| crystal | symmetry | case | theory | remark | result | expt. |
|---|---|---|---|---|---|---|
| tetragonal ScGaN<sub>2</sub> | P4/mmm | - | DFT (LDA) | - | elastic constant C<sub>44</sub> 160.0 GPa | - |
| hexagonal TaMn<sub>6</sub>Al<sub>3</sub>As<sub>3</sub> | P-6m2 | -3.6% biaxial strain in the (0001) plane | WC | - | theoretical E<sub>g</sub> 0.0 eV | - |
| trigonal Sn<sub>3</sub>S<sub>2</sub>Se | P-3m1 | - | DFT-PBE | - | enthalpy of formation -0.4 eV per atom | - |
| monoclinic Sn<sub>3</sub>S<sub>2</sub>Se<sub>4</sub> | C2/m | - | PBE+D3(BJ) | doubtful | direction-averaged optical dielectric constant 11.13; mean long-wavelength refractive index 3.336 | - |
| rhombohedral ThGa<sub>2</sub>C | R-3m | - | vdW-DF-cx | - | mean density of states in a window of roughly ±0.4 eV centred on E<sub>F</sub> 0.413 states/eV per atom | - |
| orthorhombic TiSnS<sub>4</sub> | Imma | -1% uniaxial strain along [010] | SevenNet-l3i5 (machine-learned potential) | - | E<sub>strained</sub> − E<sub>unstrained</sub> 0.353 meV atom⁻¹; stress along the uniaxial loading direction (positive for tension) -0.504 GPa | - |
| monoclinic PbSi<sub>9</sub> | C2 | - | DFT-PBEsol | - | DOS at E<sub>F</sub> 0.336 states/eV per atom | - |
| orthorhombic Cr<sub>2</sub>OSI<sub>2</sub> | Pmm2 | - | r²SCAN+rVV10 | doubtful | directional harmonic mean hole mass ⟨1/m<sub>h</sub>*⟩⁻¹ 1.545 m_0 | - |
| layered perovskite KLaTiO<sub>4</sub> | - | at 5 GPa | DFT (LDA) | - | theoretical minimum direct energy gap 2.618 eV | KLaTiO4 (P4/nmm) at ambient pressure: band gap = 4.09 eV (powder) |
| orthorhombic AlNbO<sub>4</sub> | Pbcn | -2.4% biaxial strain in the (001) plane | DFT-r2SCAN | - | E<sub>strained</sub> − E<sub>unstrained</sub> 16.23 meV atom⁻¹; average in-plane stress (tensile positive) -11.08 GPa | - |
| B19 MoIr | - | - | DFT-PBEsol | - | mean density of states in a window of roughly ±0.2 eV centred on E<sub>F</sub> 0.669 states/eV per atom; mean carrier speed at the Fermi energy 5.757 10⁵ m/s; ħω_p (directional average) 6.962 eV; bulk resistivity × MFP, directional mean 6.680 10⁻¹⁶ Ω m² | - |
| orthorhombic AlB<sub>3</sub>N<sub>4</sub> | Imm2 | at 3 GPa | r²SCAN+D3(BJ) | - | cell length a 2.621 Å; unit-cell edge length b 12.52 Å; c lattice constant 4.677 Å; density 2.498 g/cc; average nearest-neighbor distance 1.490 Å; min. N–1NN distance 1.358 Å | - |
| rhombohedral MnSe | R-3m | -1% biaxial strain in the (0001) plane | DFT-PBE | - | theoretical E<sub>g</sub> 0.5 eV | unstrained MnSe (NaCl type, Fm-3m): band gap = 2.5 eV |
| cubic AgNi<sub>2</sub>In | F-43m | - | DFT-PBEsol | - | mean density of states in a window of roughly ±0.2 eV centred on E<sub>F</sub> 0.615 states/eV per atom; mean carrier speed at the Fermi energy 5.587 10⁵ m/s | - |
| VSe | Fm-3m | started as rocksalt | DFT-PBEsol | not the ground state | mean density of states in a window of roughly ±0.2 eV centred on E<sub>F</sub> 1.510 states/eV per atom; mean carrier speed at the Fermi energy 2.034 10⁵ m/s; spin polarisation in the vicinity of the Fermi level 83.10 %; highest spin magnetic moment among all atomic sites 2.329 Bohr magnetons | - |
| rhombohedral CaCN<sub>2</sub> | R-3m | +1.5% shear strain between [0001] and [1-100] | HSE06@PBE | - | theoretical E<sub>g</sub> 4.7 eV | - |